{"formula": "Ca2FeO2F2", "sg": "I4/mmm", "xc": "DFT (PBEsol)", "computed VBM–CBM gap [eV]": 0.0}
{"formula": "WVSe2Te2", "sg": "P3m1", "xc": "HSE03", "computed VBM–CBM gap [eV]": 0.0}
{"formula": "cadmium pyroantimonate", "sg": "C2/m", "xc": "DFT (PBEsol)", "computed VBM–CBM gap [eV]": 0.8}
{"formula": "nickel magnesium antimonide (Ni4MgSb)", "sg": "C2/m", "xc": "PBEsol+DMFT", "computed VBM–CBM gap [eV]": 0.0}
{"formula": "LaAgHgGa2 intermetallic", "sg": "F222", "xc": "hybrid DFT (HSE06)", "computed VBM–CBM gap [eV]": 0.0}
{"formula": "lead strontium sulfide (PbSr3S4)", "sg": "P4/mmm", "xc": "DFT (r2SCAN)", "computed VBM–CBM gap [eV]": 1.7}
{"formula": "barium lead strontium oxide (Ba2PbSrO4)", "sg": "P4/mmm", "xc": "HSE03", "computed VBM–CBM gap [eV]": 2.3}
{"formula": "ordered ZnAl0.5In1.5O4", "sg": "R-3m", "xc": "hybrid DFT (HSE06)", "computed VBM–CBM gap [eV]": 3.3}
{"formula": "ZrTiGeS6", "sg": "P3m1", "xc": "TPSS", "computed VBM–CBM gap [eV]": 0.2}
{"formula": "tungsten niobium carbide (WNbC)", "sg": "P-3m1", "xc": "PBEsol+DMFT", "computed VBM–CBM gap [eV]": 0.0}
{"formula": "ZrV5Au2 intermetallic", "sg": "P-4m2", "xc": "r²SCAN+D3(BJ)", "computed VBM–CBM gap [eV]": 0.0}
{"formula": "SrPdAg4 intermetallic", "sg": "P-6m2", "case": "lattice fixed to that of SrPdCu4", "xc": "optB86b-vdW", "computed VBM–CBM gap [eV]": 0.0}
{"formula": "cesium potassium lead fluoride (CsKPbF6)", "sg": "P3m1", "case": "under biaxial strain of -3% in the (0001) plane, other dimensions fixed", "xc": "DFT (LDA)", "computed VBM–CBM gap [eV]": 3.5}
{"formula": "copper thallium telluride (CuTlTe2)", "sg": "I-42d", "case": "-1% isotropic strain within the (001) plane", "xc": "DFT (r2SCAN)", "computed VBM–CBM gap [eV]": 0.0, "lab value": "unstrained CuTlTe2 (phase not stated): band gap 0.9 eV"}
{"formula": "InGa3N4", "sg": "Pmm2", "case": "at 16 GPa", "xc": "hybrid DFT (HSE06)", "computed VBM–CBM gap [eV]": 2.5, "lab value": "In0.25Ga0.75N (alloy, wurtzite, P63mc): band gap 2.71 eV (film, spectroscopic ellipsometry)"}
{"formula": "cesium zinc iodide (CsZnI3)", "sg": "Cmc21", "case": "at 3 GPa", "xc": "DFT (r2SCAN)", "computed VBM–CBM gap [eV]": 3.3}